{"compound": "Y₂PSe", "space_group": "P4/mmm", "method": "r2SCAN+rVV10", "cell volume per atom [Å³ per atom]": 23.1}
{"compound": "Al₃CuRu₂", "space_group": "Cmmm", "method": "r²SCAN", "cell volume per atom [Å³ per atom]": 13.1}
{"compound": "BaGe2P2", "space_group": "P42mc", "method": "r²SCAN", "cell volume per atom [Å³ per atom]": 25.0, "measured": "volume = 24.66 Å³/atom (diffraction)"}
{"compound": "Ho3Zr2Al4", "space_group": "P63/mcm", "method": "r²SCAN", "cell volume per atom [Å³ per atom]": 22.5}
{"compound": "Os₇V₂C", "space_group": "P6̄m2", "method": "r²SCAN", "cell volume per atom [Å³ per atom]": 13.0}
{"compound": "Ba4Pb4Ti3Nb4O24", "space_group": "Cm", "method": "HSE", "cell volume per atom [Å³ per atom]": 13.6}
{"compound": "orthorhombic iron disilicide", "method": "r²SCAN", "cell volume per atom [Å³ per atom]": 12.2, "measured": "volume = 12.54 Å³/atom (diffraction)"}
{"compound": "CdTlRbTe₃", "space_group": "Cc", "method": "r2SCAN+rVV10", "cell volume per atom [Å³ per atom]": 39.0}
{"compound": "hexagonal GST124", "method": "r²SCAN", "cell volume per atom [Å³ per atom]": 32.0}
{"compound": "LiBe2BO4", "space_group": "Pmn21", "method": "r²SCAN", "cell volume per atom [Å³ per atom]": 7.0}
{"compound": "NiCoFe₄", "space_group": "P3̄m1", "method": "r²SCAN", "cell volume per atom [Å³ per atom]": 11.5}
{"compound": "Hf2Co2SnSb", "space_group": "P321", "method": "r²SCAN", "cell volume per atom [Å³ per atom]": 17.2}
{"compound": "rhodium vanadate", "space_group": "Cmcm", "method": "r2SCAN+U", "cell volume per atom [Å³ per atom]": 12.0}
{"compound": "Fe2TeO6", "space_group": "P42/mnm", "method": "r2SCAN+U", "cell volume per atom [Å³ per atom]": 10.8, "measured": "volume = 10.71 Å³/atom (diffraction)"}
{"compound": "K2NaP", "space_group": "R3m", "method": "r²SCAN", "cell volume per atom [Å³ per atom]": 30.4}
{"compound": "GaInNi₂Ta₂", "space_group": "P4̄m2", "method": "r²SCAN", "cell volume per atom [Å³ per atom]": 16.5}
{"compound": "Bi₂Ca", "space_group": "Cmcm", "method": "r2SCAN+rVV10", "cell volume per atom [Å³ per atom]": 30.6, "measured": "volume = 30.82 Å³/atom (diffraction)"}
{"compound": "PbAuCu₂PdY", "space_group": "Cm", "method": "r²SCAN", "cell volume per atom [Å³ per atom]": 17.8}
{"compound": "tantalum phosphide", "space_group": "P6̄m2", "method": "r²SCAN", "cell volume per atom [Å³ per atom]": 15.8}
{"compound": "ZnCu₅Si", "space_group": "P4/mmm", "method": "r²SCAN", "cell volume per atom [Å³ per atom]": 12.8}
{"compound": "YWO4", "space_group": "Cmmm", "method": "r2SCAN+U", "cell volume per atom [Å³ per atom]": 13.1}
{"compound": "WSiO₅", "space_group": "C2/c", "method": "r2SCANh", "cell volume per atom [Å³ per atom]": 12.5}
{"compound": "Sn₃Te₄", "space_group": "R3̄m", "method": "rev-vdW-DF2", "cell volume per atom [Å³ per atom]": 32.2}
{"compound": "VGaNa₃O₄", "space_group": "P3m1", "method": "r²SCAN", "cell volume per atom [Å³ per atom]": 12.1}
{"compound": "Zn₅CuPd₃", "space_group": "C2/m", "method": "r²SCAN", "cell volume per atom [Å³ per atom]": 13.7}
{"compound": "NbTiPbBaO₆", "space_group": "F4̄3m", "method": "r²SCAN", "cell volume per atom [Å³ per atom]": 13.0}
{"compound": "Ga₅Si₂As₅Te₄", "space_group": "C222", "method": "r2SCAN+rVV10", "cell volume per atom [Å³ per atom]": 26.0}
{"compound": "rocksalt tin(II) sulfide", "space_group": "Fm3̄m", "method": "rev-vdW-DF2", "cell volume per atom [Å³ per atom]": 24.6, "measured": "volume = 24.39 Å³/atom (diffraction)"}
{"compound": "ZnGa2GeP4", "space_group": "I-42m", "method": "r²SCAN", "cell volume per atom [Å³ per atom]": 20.1}
{"compound": "HfZr2N3", "space_group": "P-3m1", "method": "r²SCAN", "cell volume per atom [Å³ per atom]": 11.9}
{"compound": "Zn₃CdSi₄As₈", "space_group": "P4̄", "method": "r2SCANh", "cell volume per atom [Å³ per atom]": 22.0}
{"compound": "Zn₈BeAs₆", "space_group": "P2₁", "method": "r2SCANh", "cell volume per atom [Å³ per atom]": 18.7}